First-principles data

(130)-oriented BaMgO₂ surface in Cmcm / DFT-r2SCAN / ionization energy 3.6 eV
CdZnPb₂As₄ in I4̄ / r2SCAN+rVV10 / ρ_calc 6.65 g/cm^3 / energy above the lowest-energy combination of other phases 104 meV atom⁻¹ / energy of cohesion 2.74 eV/atom / D(E_F) 0.02 per eV per atom
Bi₄Te₃S₃ in R3̄m / r2SCAN+rVV10 / B_0 32 GPa
MgIrO₄ in Cmmm / DFT-r2SCAN / average volume per atom 11 A^3/atom
Pb2CdTeO6 in P21/c / DFT-r2SCAN / shear modulus μ 34 GPa / E 90 GPa
rhombohedral bismuth triselenide / DFT-HSE06 / calculated minimum direct band gap 0.88 eV / bandgap calculated with spin–orbit coupling (SOC) 0.16 eV [experimental value: optical gap = 0.29 eV (295 K, onset of interband absorption in infrared transmittance), band gap = 0.27 eV (tetradymite, 298 K)]
Hf₃Zr₂Ge₃ in Cmcm / DFT-r2SCAN / shear modulus μ 82 GPa / E 205 GPa
ScHf₆N in C2/c, dilute Mn dopant / DFT-PBEsol / Sc-site substitutional solution enthalpy of Mn 1.01 eV / Sc-site substitutional solution enthalpy of Mn at solute saturation 1.38 eV / relaxation volume of Mn on the Sc site -8.0 Å3